Simulation summary

As measured, Ba0.5Sr0.5TiO3 (alloy, Pm-3m) has an optical gap of 3.2 eV (film, spin-coated at 8000 rpm on Si(100), annealed 850 C, reflectance Tauc plot). At the PBEsol+U level, BaSrTi₂O₆ (BST50) (P4/mmm, No. 123) shows a calculated E_gap of 2.07 eV.

At the HSE06 level, Pb₅STe₄ (I4/mmm, No. 139) ((001) plane strained biaxially by +1%) shows a calculated E_gap of 0.79 eV.

Measurements on unstrained NaBr (Fm-3m) find a volume of 26.64 Å³/atom (diffraction). At the PBE level, rock-salt NaBr (Fm-3m) (-0.75% biaxial strain in the (111) plane) shows a cell volume per atom of 27.1 Å³/atom.

At the r²SCAN+D3(BJ) level, Mo₄Se₅Te₃ (Pm, No. 6) shows a heat of formation of -0.57 eV atom⁻¹.

According to PBE, YTaSe4 (C2/c) has a heat of formation of -1.10 eV atom⁻¹.

According to PBE+D4, GaAlAsSb (P3m1) (-2% biaxial strain in the (0001) plane) (remark: doubtful) has an electron band mass of 0.30 m_e.

According to r2SCAN, hafnium tin oxide (HfSn₃O₈) (C222, No. 21) has a maximum first-shell Hf–neighbour separation r_max of 2.110 Å.

At the MACE-MPA-0 (machine-learned potential) level, InSnO₃Br (Pmmm, No. 47) ((001) plane strained biaxially by +2.4%) shows an energy relative to the unstrained structure of 13.20 meV atom⁻¹ and an average in-plane normal stress (+ tensile, − compressive) of 4.986 GPa.

At the PBE level, cobalt silver carbide (CoAgC₂) (Amm2, No. 38) shows a mass density of 7.243 g/cm³, an average nearest-neighbor distance ⟨dNN⟩ of 1.868 Å, a lattice parameter a of 2.585 Å, a lattice parameter b of 2.888 Å, a cell parameter along the c axis of 11.72 Å and a ⟨d⟩ from the C site to its 2 NNs of 1.421 Å.

At the LDA level, ZnSnSi₂O₇ (C2, No. 5) shows an electron band mass of 0.38 m_e.

At the PBEsol level, hafnium niobium oxide (Hf₃NbO₈) (Amm2, No. 38) (-2% [010] uniaxial strain) shows a lattice parameter a of 3.591 Å, a lattice parameter b of 6.949 Å, a cell parameter along the c axis of 10.21 Å, a mass density of 9.863 g/cm³, an average nearest-neighbor distance ⟨dNN⟩ of 2.043 Å and a shortest Hf nearest-neighbour distance of 2.032 Å.

At the r2SCAN level, hafnium zirconium nitride (Hf₃ZrN₄) (Imm2, No. 44) (+1% [010] uniaxial strain) shows a cell volume per atom of 11.7 Å³/atom.

According to rev-vdW-DF2, molybdenum tungsten telluride (MoW₃Te₈) (Imm2, No. 44) (-0.75% [001] uniaxial strain) (remark: doubtful) has a mh* (harmonic average over directions) of 0.530 m_e.

According to PBE+U, Bi2Mn2Al2O9 (Pbam) has a net magnetization of 0.00 μ_B/atom.

At the PBEsol level, Ta₂W₃Nb intermetallic (Cmm2, No. 35) shows a heat of formation of -0.03 eV atom⁻¹.

At the PET-OMAD-S (machine-learned potential) level, scandium indium aluminum nitride (ScInAl₂N₄) (P2/m, No. 10) shows a modulus of rigidity (Hill average) of 140.2 GPa, a VRH-averaged elastic modulus E of 346.5 GPa, a Poisson's ratio νH in the Hill approximation of 0.236, a polycrystalline longitudinal sound velocity of 8.534 km s⁻¹, a polycrystalline transverse sound velocity of 5.015 km s⁻¹ and a θD from elastic constants of 766.9 K.

At the PBEsol level, LiInTe₂ (lithium indium telluride) (R3m, No. 160) shows a heat of formation of -0.51 eV atom⁻¹.

According to r2SCAN, Ru₃Ir₅ intermetallic (Amm2, No. 38) (under biaxial strain of +2.4% in the (001) plane, other dimensions fixed) (remark: doubtful: the k-mesh, or the interpolation on it, may be too coarse) has a N(E) within ~0.2 eV of EF of 1.036 states/eV per atom.

According to PBEsol, a 2D sheet of HfZrSeS₃O₂ (in-plane strain: -2%, biaxial) has a calculated E_gap of 0.43 eV.

At the PBE+SOC level, molybdenum titanium nitride (MoTiN₂) (P4/mmm, No. 123) (pressure: 2.5 GPa) shows a N(E) within ~0.2 eV of EF of 0.571 states/eV per atom.

At the PW91 level, strontium zirconium ruthenium oxide (Sr₂ZrRuO₆) (I4/m, No. 87) (remark: doubtful: it includes the strain energy of another functional's geometry) shows a ΔE (vs. P4/mmm phase) of -54.03 meV atom⁻¹.

Measurements on Fe2B (I4/mcm) find a volume of 9.24 Å³/atom (diffraction). At the PBE level, Fe₂B (diiron boride) (I4/mcm, No. 140) shows a cell volume per atom of 9.2 Å³/atom.

At the LDA level, molybdenum chloride (MoCl₆) (Im3̄m, No. 229) shows a calculated E_gap of 1.16 eV.

At the PBE level, Tm₃CoAl₁₀ intermetallic (Pmmm, No. 47) shows a heat of formation of -0.34 eV atom⁻¹.